Calculated properties

HSE06@PBE run on HfSSe (P3m1, #156) finished: calculated band gap Eg = 1.4 eV
GGA-PBEsol run on HfTiSe4 (I41/amd) finished: calculated band gap Eg = 0.8 eV
r2SCAN meta-GGA run on Al2CuRu (P4/mmm, #123) finished: calculated band gap Eg = 0.0 eV
r2SCAN+D3(BJ) run on rock-salt scandium nitride(001) surface, 6.8 Å film finished: calculated band gap Eg = 0.5 eV [experiment: bulk ScN (rock salt, Fm-3m): band gap 1.2 eV (ARPES)]
revPBE+D3(BJ) run on GeC2O6 (C222) finished: calculated band gap Eg = 4.0 eV
GGA-PBE run on matlockite-type BaFI(100) surface (P4/nmm, #129), 9.2 Å film finished: calculated band gap Eg = 4.2 eV
r2SCAN+rVV10 run on BN (P-6m2), sheet, 4 layers finished: calculated band gap Eg = 4.9 eV [experiment: BN (P-6m2): optical gap 5.83 eV (film, 1 layer, UV-vis absorption)]
DFT-LDA run on Al3In2Sb5(11-20) surface (R3m, #160), 8.9 Å film finished: calculated band gap Eg = 0.7 eV
GGA-PBE run on Ga2Nb3 (P4/mbm, #127) finished: calculated band gap Eg = 0.0 eV
r2SCAN+rVV10 run on Cu3Ni2 (C2/m, #12) finished: calculated band gap Eg = 0.0 eV
MS2 run on AlVRe2 (F-43m) finished: calculated band gap Eg = 0.0 eV
GLLB-SC run on chalcopyrite zinc germanium arsenide(110) surface, 7.9 Å film finished: calculated band gap Eg = 0.8 eV [experiment: bulk ZnGeAs2 (I-42d): band gap 1.15 eV]
GGA-PBEsol run on FeTl2GeTe4(100) surface (I-42m, #121), 4.1 Å film finished: calculated band gap Eg = 0.0 eV
PW91 run on zinc-blende SiGe(110) surface (F-43m, #216), 9.9 Å film, hydrogen-capped finished: calculated band gap Eg = 1.2 eV [experiment: Si0.5Ge0.5 (alloy, amorphous): optical gap 1.43 eV (film, hydrogenated a-Si,Ge:H, about 50 at.% Ge, magnetron sputtered, Tauc plot)]
PBEsol+D3(BJ) run on Sn2S3Se (Pm), sheet, 2 layers finished: calculated band gap Eg = 0.9 eV
revPBE run on PtIrMn2(001) surface (C2/m, #12), 4.3 Å film (remark: not the ground state) finished: calculated band gap Eg = 0.0 eV